DFT results

At the PBEsol level, rhombohedral ordered GaAs0.5Sb0.5 [#160] shows a mean atomic volume of 25.6 A^3/atom.

According to rev-vdW-DF2, trigonal PtSeTe [#156] has a mean atomic volume of 22.6 A^3/atom.

At the MACE-MPA-0 (machine-learned potential) level, Ba2LaTaO6 [R-3] (+0.75% uniaxial strain along [1-100]) shows a mean atomic volume of 16.6 A^3/atom.

At the r2SCAN level, TaMoCo4 [P-3m1] shows a mean atomic volume of 12.6 A^3/atom.

According to PBEsol, orthorhombic V2WO8 [#35] has a mean atomic volume of 12.7 A^3/atom.

According to r2SCAN, orthorhombic Er211 [#71] has a mean atomic volume of 13.5 A^3/atom. Experimentally, BaEr2CuO5 (Pnma) has a volume of 13.40 Å³/atom (diffraction).

At the rVV10 level, C10H12Cl2AuN4O2 [P-1] shows a mean atomic volume of 10.4 A^3/atom.

According to LDA+U, trigonal Ca2NiPtO6 [#164] has a mean atomic volume of 11.6 A^3/atom.

According to MACE-MPA-0 (machine-learned potential), trigonal Sn4Pb [#164] has a mean atomic volume of 28.5 A^3/atom.

According to SevenNet-0 (machine-learned potential), monoclinic SnSiO3 [#13] has a mean atomic volume of 15.5 A^3/atom.

At the PET-MAD-S 1.6 (machine-learned potential) level, fluorite-type titanium dihydride (uniaxial strain ε = +2% along [110]) shows a mean atomic volume of 7.2 A^3/atom. In experiments on unstrained TiH2 (Fm-3m), the volume is 7.25 Å³/atom (diffraction).

At the r2SCAN level, hexagonal manganese monogermanide [#191] shows a mean atomic volume of 15.2 A^3/atom.

According to SOGGA, monoclinic MgIn2HfN4 [#10] has a mean atomic volume of 11.7 A^3/atom.

At the AM05 level, cubic indium monotelluride [#225] (uniaxial strain ε = -2.4% along [111]) shows a mean atomic volume of 29.6 A^3/atom. As measured, unstrained InTe (Fm-3m) has a volume of 29.22 Å³/atom (diffraction).

At the PBEsol level, monoclinic Ge6SSe2Te3 [#12] shows a mean atomic volume of 23.1 A^3/atom.

According to MACE-MPA-0 (machine-learned potential), SrMg2As2O8 [P-3] has a mean atomic volume of 16.3 A^3/atom.